Computed values

DFT (r2SCAN) run on orthorhombic Ca2SnO4 (Pbam) finished: V/N = 13 Å³ per atom [experimental value: volume = 13.02 Å³/atom (diffraction)]
r2SCAN+rVV10 run on HfSe2Cl2 (C2/m) finished: V/N = 24 Å³ per atom
DFT (r2SCAN) run on triclinic Sc2Hf5Ti2N10 (P-1) finished: V/N = 12 Å³ per atom
vdW-DF3-opt2 run on CaSb2Br2 (P-3m1) finished: V/N = 34 Å³ per atom
r2SCAN+rVV10 run on Tl3Si26 (P-3m1) finished: V/N = 21 Å³ per atom
DFT (r2SCAN) run on MnRhSb (F-43m) finished: V/N = 19 Å³ per atom [experimental value: volume = 19.34 Å³/atom (diffraction)]
r2SCAN+rVV10 run on hexagonal Ac3CuSiSe7 (P63) finished: V/N = 27 Å³ per atom
DFT (r2SCAN) run on LiSr2Mg2ScN4 (P21/c) finished: V/N = 15 Å³ per atom
DFT (r2SCAN) run on orthorhombic W3TeS5 (Pnma) finished: V/N = 21 Å³ per atom
DFT (r2SCAN) run on Ca4NbO4 (I4/mmm) finished: V/N = 14 Å³ per atom
hybrid DFT (HSE06) run on monoclinic BaTi2O5 (C2) finished: V/N = 13 Å³ per atom [experimental value: volume = 12.70 Å³/atom (293 K, diffraction)]
DFT (r2SCAN) run on Ba4RuO6 (I4/mmm) finished: V/N = 18 Å³ per atom
DFT (r2SCAN) run on tetragonal W2AlB2 (P42/nmc) finished: V/N = 11 Å³ per atom
hybrid DFT (HSE06) run on monoclinic Bi2W3O12 (C2/c) finished: V/N = 15 Å³ per atom
DFT (PBEsol) run on hexagonal W2Co3Si (P63/mmc) finished: V/N = 12 Å³ per atom
r2SCAN+rVV10 run on monoclinic Mg2CdBe2Te5 (P21) finished: V/N = 29 Å³ per atom
r2SCAN+rVV10 run on rhombohedral SrMgS2 (R-3m) finished: V/N = 22 Å³ per atom
DFT (r2SCAN) run on tetragonal Ba2AgHfAsO3 (P4/nmm) finished: V/N = 18 Å³ per atom
r2SCAN+rVV10 run on tetragonal PdCu2Sn2 (I4/mmm) finished: V/N = 17 Å³ per atom
DFT (r2SCAN) run on orthorhombic WB (Pnma) finished: V/N = 10 Å³ per atom [experimental value: WB (I41/amd): volume = 10.27 Å³/atom (diffraction)]
DFT (r2SCAN) run on CoS (R3m) finished: V/N = 13 Å³ per atom [experimental value: CoS (P63/mmc): volume = 12.66 Å³/atom (diffraction)]
DFT (r2SCAN) run on rhombohedral Ta12As9S8 (R3m) finished: V/N = 18 Å³ per atom
DFT (r2SCAN) run on Pt2Ge (I4/mmm) finished: V/N = 17 Å³ per atom
DFT (r2SCAN) run on tetragonal Ca4LaIr2ICl (I4/mcm) finished: V/N = 28 Å³ per atom